{"compound": "Re2Nb", "space_group": "I4/mmm", "method": "DFT (LDA)", "remark": "doubtful", "avg. Fermi velocity v_F [10⁵ m/s]": 5.947}
{"compound": "Na3Sb (sodium antimonide)", "space_group": "Pmm2", "method": "DFT-PBEsol", "remark": "doubtful", "avg. Fermi velocity v_F [10⁵ m/s]": 6.715}
{"compound": "SnAg2Cd", "space_group": "F-43m", "method": "DFT-PBE", "avg. Fermi velocity v_F [10⁵ m/s]": 9.677}
{"compound": "WMoN2", "space_group": "P3m1", "system": "+2% biaxial strain in the (10-10) plane", "method": "DFT-PBEsol", "remark": "doubtful", "avg. Fermi velocity v_F [10⁵ m/s]": 3.488}
{"compound": "Zr3Sc", "space_group": "Pm-3m", "system": "on the lattice of CeZr3", "method": "DFT-PBE", "avg. Fermi velocity v_F [10⁵ m/s]": 2.961, "Voigt–Reuss–Hill shear modulus [GPa]": 32.91, "E_VRH [GPa]": 85.21, "stiffness matrix element C11 [GPa]": 98.81, "stiffness matrix element C12 [GPa]": 54.25, "stiffness matrix element C44 [GPa]": 42.75}
{"compound": "Sn3Ga", "space_group": "Fm-3m", "system": "P = 3 GPa", "method": "DFT-PBE", "remark": "doubtful", "avg. Fermi velocity v_F [10⁵ m/s]": 11.19}
{"compound": "L12 ZnPt3", "space_group": "Pm-3m", "method": "DFT (LDA)", "remark": "doubtful", "avg. Fermi velocity v_F [10⁵ m/s]": 4.208}
{"compound": "Ga2CoRu", "space_group": "Fm-3m", "method": "WC", "avg. Fermi velocity v_F [10⁵ m/s]": 5.505}
{"compound": "AlInAsN", "space_group": "Pmm2", "method": "PBE+D3", "avg. Fermi velocity v_F [10⁵ m/s]": 7.402}
{"compound": "VS2 (vanadium disulfide)", "space_group": "P-3m1", "method": "PBE+D3(BJ)", "avg. Fermi velocity v_F [10⁵ m/s]": 3.403}
{"compound": "SbSe3", "space_group": "P4/mmm", "method": "DFT (r2SCAN)", "remark": "doubtful", "avg. Fermi velocity v_F [10⁵ m/s]": 10.78}
{"compound": "AlNi2Co", "space_group": "R3m", "method": "DFT-PBE", "avg. Fermi velocity v_F [10⁵ m/s]": 2.140, "degree of spin polarisation around E_F [%]": -49.93, "largest local magnetic moment (spin contribution) [Bohr magnetons]": 1.321}
{"compound": "L12 Pb3La", "system": "-2% biaxial strain parallel to (001)", "method": "r2SCAN+SOC", "remark": "doubtful", "avg. Fermi velocity v_F [10⁵ m/s]": 4.338}
{"compound": "AuSbSn2", "space_group": "P-3m1", "method": "r2SCAN+rVV10", "remark": "doubtful", "avg. Fermi velocity v_F [10⁵ m/s]": 10.51}
{"compound": "HgCdSeTe", "space_group": "P4/mmm", "method": "DFT (r2SCAN)", "remark": "doubtful", "avg. Fermi velocity v_F [10⁵ m/s]": 6.981}
{"compound": "rock-salt AgF", "space_group": "Fm-3m", "system": "-1% biaxial strain in the (110) plane", "method": "AM05", "avg. Fermi velocity v_F [10⁵ m/s]": 2.129, "elastic strain energy [meV atom⁻¹]": -0.318, "⟨σ_∥⟩ (tension positive) [GPa]": 0.221}
{"compound": "Heusler SnCo2Ti", "method": "DFT-PBEsol", "avg. Fermi velocity v_F [10⁵ m/s]": 2.643, "largest local magnetic moment (spin contribution) [Bohr magnetons]": 0.971, "measured": "ordered moment = 1.03 μB (for Co, Moment per Co)"}
{"compound": "CuCo2Ru", "space_group": "Cm", "system": "-3% biaxial strain parallel to (100)", "method": "DFT-PBE", "avg. Fermi velocity v_F [10⁵ m/s]": 2.695, "degree of spin polarisation around E_F [%]": -31.41, "largest local magnetic moment (spin contribution) [Bohr magnetons]": 1.726, "elastic strain energy [meV atom⁻¹]": 36.07}
{"compound": "AlTl3", "space_group": "P-6m2", "method": "PW91", "avg. Fermi velocity v_F [10⁵ m/s]": 8.545}
{"compound": "AlGaNSb", "space_group": "R3m", "method": "AM05", "remark": "doubtful", "avg. Fermi velocity v_F [10⁵ m/s]": 4.974}
{"compound": "Mo2NbNi", "space_group": "Fm-3m", "system": "cell parameters taken from TiNbMo2", "method": "DFT-PBEsol", "remark": "doubtful", "avg. Fermi velocity v_F [10⁵ m/s]": 1.999}
{"compound": "Zr2SiGe", "space_group": "Pmmm", "method": "DFT-PBEsol", "remark": "doubtful", "avg. Fermi velocity v_F [10⁵ m/s]": 3.817}
{"compound": "ZrTaSi2", "space_group": "R-3m", "system": "+2% biaxial strain parallel to (0001)", "method": "WC", "remark": "doubtful", "avg. Fermi velocity v_F [10⁵ m/s]": 5.399}
{"compound": "AgNb", "space_group": "P4/mmm", "system": "cell parameters taken from NbRu", "method": "WC", "remark": "doubtful", "avg. Fermi velocity v_F [10⁵ m/s]": 3.740}